DFT results

* C15 Ir2Th: GGA-PBEsol formation energy -0.80 eV per atom [experiment: formation enthalpy -234 kJ/mol (high-temperature direct synthesis calorimetry)]